Calculated properties

monoclinic hafnium oxide (space group P2₁/c) was studied in SCAN, where its lattice constant a equals 5.096 Å, its b lattice parameter equals 5.160 Å, its lattice constant c equals 5.271 Å and its beta equals 99.61 °. As measured, HfO2 (P21/c) has a = 5.117, b = 5.175, c = 5.291 Å (on the paper's own axes).

Within HSE06, orthorhombic SmAlO₃ (samarium aluminate) (space group Pnma) is found to have an ε∞ of 3.92.

Within r2SCAN, orthorhombic perovskite neodymium scandate is found to have a polycrystalline shear modulus G of 88.6 GPa, an isotropic Poisson's ratio of 0.282 and a single-crystal elastic constant C44 of 90.3 GPa.

Within rev-vdW-DF2, rock-salt lithium bromide (remark: without LO-TO splitting) is found to have a top zone-centre optical mode of 168 cm-1. As measured, LiBr (Fm-3m) has a highest zone-centre phonon of 171 cm⁻¹ (film, 295 K, far-infrared transmission minimum).

Within B3LYP, monoclinic Li₂In₂SiS₆ (space group Cc) (r²SCAN-relaxed geometry) is found to have a calculated minimum vertical gap between the valence and conduction bands of 3.56 eV. Experiment gives it an optical gap of 3.61 eV (at an unstated temperature).

Ca4Al6WO16 (space group I-43m) was studied in r2SCANh, where its calculated E_gap equals 5.3 eV.

trigonal EuCd₂P₂ (space group P-3m1) was studied in B3LYP, where its ΔEf equals -0.7 eV/atom.

CeRhAs (space group Pnma) was studied in r2SCAN+rVV10, where its single-crystal elastic constant C33 equals 219 GPa, its single-crystal elastic constant C44 equals 32.1 GPa and its single-crystal elastic constant C66 equals 41.6 GPa.

triclinic Pb₂V₂O₅(SeO₃)₂ (space group P-1) was studied in revPBE+D3 (remark: D3 may have made this false), where its volume equals 15 A^3/atom. As measured, it has a volume of 14.04 Å³/atom (293 K, diffraction).

Within HSEsol, zircon gadolinium vanadate is found to have a local spin moment on Gd of 6.88 μ_B.

hexagonal ScOs₂ (space group P6₃/mmc) was studied in HSEsol, where its ΔEf equals -0.4 eV/atom.

Within vdW-DF2, RuGa2 (space group Fddd) is found to have a ΔEf of -0.1 eV/atom. In the lab, it shows a formation enthalpy of -123 kJ/mol (give or take 0.017, by direct synthesis calorimetry).

Within optB86b-vdW, 1T-CrTe2 (space group P-3m1) is found to have a volume of 25 A^3/atom.

chrysoberyl (beryllium aluminate) was studied in HSEsol, where its ε∞ equals 2.97.

sursassite Mn₂Al₃Si₃O₁₁(OH)₃ was studied in r2SCAN0, where its polycrystalline shear modulus G equals 89.1 GPa, its Young's modulus of a randomly oriented polycrystal equals 223 GPa, its isotropic Poisson's ratio equals 0.254, its single-crystal elastic constant C11 equals 243 GPa, its single-crystal elastic constant C12 equals 97.9 GPa and its single-crystal elastic constant C13 equals 89.8 GPa.

Within BEEF-vdW, cubic Eu (europium) (space group Im-3m) (remark: in its own antiferromagnetic order) is found to have a magnetic moment of 0.0 Bohr magnetons per atom.

Within MS2, tetragonal TbB₄ (terbium tetraboride) (space group P4/mbm) is found to have a lattice constant a of 7.063 Å and a lattice constant c of 4.009 Å. As measured, it has a = 7.118, c = 4.029 Å (tetragonal).

Within revTPSS, dhcp lanthanum is found to have a volume of 35 A^3/atom. Measurements on La (P63/mmc) find a volume of 37.42 Å³/atom (diffraction).

Within vdW-DF-cx, orthorhombic Cs₂CdSn₃Se₈ (space group P2₁2₁2₁) is found to have a ΔEf of -0.6 eV/atom.

Within r2SCAN+D4, LaVO4 (space group P21/c) is found to have a volume of 14 A^3/atom. In experiments on LaVO4 (P21/c), the volume is 13.90 Å³/atom (293 K, diffraction).

Within PBE0, natisite-type Li₂TiGeO₅ is found to have a calculated minimum vertical gap between the valence and conduction bands of 6.68 eV.

zinc-blende ZnS (space group F-43m) was studied in PBEsol, where its compressional wave velocity vp equals 5.45 km s⁻¹, its transverse speed of sound equals 2.87 km s⁻¹ and its Debye characteristic temperature equals 353 K. In experiments on ZnS (F-43m), the longitudinal speed of sound is 5.31 km/s (sphalerite), the transverse speed of sound is 2.56 km/s (sphalerite) and the Debye temperature is 315 K (cubic, 300 K).

monoclinic ZrCl₄ (zirconium tetrachloride) (space group P2/c) was studied in revPBE+D3, where its volume equals 27 A^3/atom. As measured, ZrCl4 (P2/c) has a volume of 27.82 Å³/atom (diffraction).

Within r2SCAN+rVV10, cubic CdIn₂S₄ (cadmium indium sulfide) (space group Fd-3m) is found to have a volume of 23 A^3/atom. As measured, it has a volume of 22.48 Å³/atom (diffraction).

Within PBE+D3, monoclinic Ba(N₃)₂ (barium azide) (space group P2₁/m) is found to have a calculated E_gap of 3.8 eV.

CuAl2-type Zr₂Ni was studied in RPBE, where its magnetic moment equals 0.0 Bohr magnetons per atom.

Within SCAN, cubic BaF2 (space group Fm-3m) is found to have a ΔEf of -4.2 eV/atom. As measured, it has a formation enthalpy of -1207.1 kJ/mol (298 K).

Within HSEsol, tetragonal BiCuOSe (bismuth copper oxyselenide) (space group P4/nmm) is found to have a polycrystalline shear modulus G of 42.2 GPa, a Young's modulus of a randomly oriented polycrystal of 110 GPa, an isotropic Poisson's ratio of 0.307, a single-crystal elastic constant C11 of 171 GPa, a single-crystal elastic constant C12 of 74.7 GPa and a single-crystal elastic constant C13 of 67.2 GPa. Experimentally, it has a Young's modulus of 76.5 GPa (tetragonal, ZrSiCuAs type) and a Poisson's ratio of 0.25.

antifluorite magnesium germanide was studied in rev-vdW-DF2, where its lattice constant a equals 6.382 Å. In the lab, Mg2Ge (Fm-3m) shows a = 6.38 Å (antifluorite, 298 K).

Within RPBE, monoclinic lanthanum phosphate is found to have a volume of 14 A^3/atom. Experiment gives it a volume of 12.79 Å³/atom (diffraction).

monoclinic Bi₄O₃(BO₃)₂ (space group P2₁/c) was studied in HSE06, corrected for spin-orbit coupling, where its calculated E_gap equals 3.6 eV. Measurements on Bi4O3(BO3)2 (P21/c) find a band gap of 3.02 eV.

Within PBEsol, monoclinic Ca₄GdO(BO₃)₃ (GdCOB) (space group Cm) is found to have a local spin moment on Gd of 6.76 μ_B.